First-principles data

C49 hafnium disilicide (Cmcm) by PET-MAD-S 1.6 (machine-learned potential) => volume 16.1 Å³ per atom [measured: volume = 16.23 Å³/atom (diffraction)]
FeSO4F (C2/c) by DFT-PBEsol (remark: not the ground state) => volume 12.1 Å³ per atom